Simulation summary

KNbO3 (space group C2/m); MACE-MPA-0 (machine-learned potential); energy of formation: -2.52 eV/atom; vs expt.: KNbO3 (orthorhombic perovskite, Amm2): formation enthalpy = -1336 kJ/mol (powder, 298 K, oxide melt solution calorimetry with thermochemical cycle)
Sn₄Pt (space group Ccce); PBE; energy of formation: -0.20 eV/atom
InSc₂YN₄ (space group P2/m); r2SCAN; energy of formation: -1.56 eV/atom
WMo3S8 (space group Pmm2); PBEsol (remark: doubtful: it includes the strain energy of another functional's geometry); energy of formation: -0.97 eV/atom